Task: estimate the HSE06 result for ilmenite-type MgSiO$_{3}$.
Answer: volume 8.7 Å³/atom
In the lab, it shows a volume of 8.75 Å³/atom (diffraction).

Q: What does r2SCAN give for VCoGe (F-43m)?
A: The volume is 13.6 Å³/atom.

Q: What does r2SCAN+D4 give for Li6AsI3 (P63mc)?
A: The volume is 25.6 Å³/atom.

Q: What does r2SCAN+rVV10 give for RbSbCl$_{2}$F$_{2}$ (P2/c, #13)?
A: The volume is 24.1 Å³/atom.